DFT results

HISS predicts that Gd3ScO (Pm-3m) (at 6 gigapascals) (remark: not the ground state) has a magnetic moment of 4.95 μB per atom.
vdW-DF-C09 gives MoWOF8 (Cm) a magnetic moment of 0.18 μB per atom.
PBEsol+SOC gives Mg2Co3Ga (R-3m) ((0001) plane strained biaxially by -1%) a magnetic moment of 0.63 μB per atom.
PBEsol+SOC predicts that MnSbO2I (P2_1/m) (cell parameters taken from CdSbO2I) has a magnetic moment of 1.00 μB per atom.
r2SCAN gives CrAu2Pd (P4/mmm) a magnetic moment of 1.07 μB per atom.
PBEsol gives TaCo3S4 (P-43m) (remark: not the ground state; doubtful: the run may have ended in a false, metastable or unconverged electronic or spin state) a magnetic moment of 0.69 μB per atom.
r2SCAN+rVV10 predicts that Sc4HfNbCo6 (I4/mmm) has a magnetic moment of 0.29 μB per atom.
PBEsol predicts that Fe3Cu4Ga (P4/mmm) (cell parameters taken from Fe3Co4Ga) has a magnetic moment of 0.93 μB per atom.
AM05 predicts that YZrFeAl3 (R3m) has a magnetic moment of 0.28 μB per atom.
HSE06+D3(BJ) gives RhO2F6 (P-1) (at 2 GPa) (remark: doubtful: the cell isn't fully relaxed) a magnetic moment of 0.11 μB per atom.
HSE06 predicts that CoW (Pm-3m) (remark: not the ground state) has a magnetic moment of 1.23 μB per atom.
PBEsol gives AlCo2Ni (P4/mmm) a magnetic moment of 0.70 μB per atom.
AM05+SOC predicts that AgCuMn2O4 (P-6m2) (remark: not the ground state) has a magnetic moment of 1.00 μB per atom.
HSE06 gives Pb2Mn2S3Te (Pm) a magnetic moment of 0.00 μB per atom.
r2SCAN predicts that MnWB4 (Immm) has a magnetic moment of 0.61 μB per atom.
PBEsol gives Ba2RuZnO6 (Fm-3m) (-1% [111] uniaxial strain) (remark: not the ground state) a magnetic moment of 0.20 μB per atom.
HSE06 predicts that Fe3Co4Ge (P4/mmm) (at 8 GPa) has a magnetic moment of 2.00 μB per atom.
HISS predicts that Heusler FeCo2Ge (Fm-3m) has a magnetic moment of 1.50 μB per atom. Experimentally, it has a saturation moment per atom of 1.385 μB (full-Heusler).
rev-vdW-DF2+SOC gives PtMn (P4/mmm) (+1.6% uniaxial strain along [001]) a magnetic moment of 0.00 μB per atom.
PBEsol+SOC predicts that Mn4CN (Fdd2) has a magnetic moment of 1.41 μB per atom.
AM05 gives TiAl5 (P6322) a magnetic moment of 0.00 μB per atom.
r2SCAN predicts that TiCu3Al2 (P4/mmm) has a magnetic moment of 0.14 μB per atom.
PBEsol predicts that Sr2Au2CoO2S2 (I4/mmm) has a magnetic moment of 0.25 μB per atom.
rVV10 predicts that VClBr3 (Pmn21) (at 4 GPa) has a magnetic moment of 0.20 μB per atom.